Computed values

Ge_{Sb} (next to 4 Ga) in orthorhombic AlGa₃PSb₃ in Amm2, orthorhombic (on 1 of 12 sublattice sites) was studied in HSE06, where its calculated largest gap near EF equals 0.556 eV and its calculated energy of the lowest unoccupied state relative to the highest occupied state equals 0.000 eV. Sb_{Cd} (site 2 of 2) in orthorhombic Hg₂Cd₃S₄Se in F222, orthorhombic (on 1 of 9 sublattice sites) was studied in rev-vdW-DF2, where its calculated largest gap near EF equals 0.496 eV and its calculated energy of the lowest unoccupied state relative to the highest occupied state equals 0.000 eV. Within DD-RSH-CAM, a neutral H interstitial in AgVF6 in C2/m (32-atom cell) (remark: doubtful) is found to have a calculated largest gap near EF of 3.262 eV. Se_{S}× (site 2 of 2) in trigonal Sn₃TiS₂Se₆ in P3m1, trigonal (cell size N_atoms = 36) was studied in HISS, where its calculated largest gap near EF equals 1.063 eV and its calculated energy of the lowest unoccupied state relative to the highest occupied state equals 1.063 eV. Mo-site vanadium in tetragonal CaMoO₄ (calcium molybdate) in I4₁/amd, tetragonal (on 1 of 6 sublattice sites) was studied in HSE06, where its calculated largest gap near EF equals 3.871 eV, its calculated energy of the lowest unoccupied state relative to the highest occupied state equals 1.102 eV, its net magnetic moment of the simulation cell (spin only) equals 1 Bohr magnetons and its largest on-site spin moment equals 0.272 Bohr magnetons. In the lab, undoped CaMoO4 (tetragonal scheelite, I41/a) shows a band gap of 4.5 eV (single crystal, optical absorption). Cuᵢ× in rhombohedral Ag₂NaSbBr₆ in R3, rhombohedral (cell size N_atoms = 30) was studied in r2SCAN+D3(BJ) (remark: doubtful), where its calculated largest gap near EF equals 1.068 eV. Tl2ZrBr6 in R-3 was studied in evGW0@r2SCAN, where its calculated largest gap near EF equals 4.528 eV and its calculated energy of the lowest unoccupied state relative to the highest occupied state equals 4.528 eV. Within HSE06, GaVO4 in Cmcm is found to have a calculated largest gap near EF of 4.878 eV and a calculated energy of the lowest unoccupied state relative to the highest occupied state of 4.878 eV. V_{O}× (site 2 of 2) in rhombohedral BiYMg₂O₆ in R3, rhombohedral (cell size N_atoms = 40) was studied in v2-sregTM, where its calculated largest gap near EF equals 1.736 eV and its calculated energy of the lowest unoccupied state relative to the highest occupied state equals 0.713 eV. Within HSE06, cubic gallium(III) phosphide is found to have a calculated largest gap near EF of 2.284 eV and a calculated energy of the lowest unoccupied state relative to the highest occupied state of 2.284 eV. When it is measured, the band gap is 2.3 eV (zinc-blende, indirect). Within r2SCAN+rVV10, monoclinic TlNa₂As in P2₁/m, monoclinic is found to have a calculated largest gap near EF of 0.441 eV and a calculated energy of the lowest unoccupied state relative to the highest occupied state of 0.441 eV. Within LDA, Sb substituting for Ge in Li2ZnGeS4 in Pc (1 in 4) is found to have a calculated largest gap near EF of 1.272 eV and a calculated energy of the lowest unoccupied state relative to the highest occupied state of 0.133 eV. Measurements on undoped Li2ZnGeS4 (β, monoclinic, Pc) find a band gap of 3.49 eV.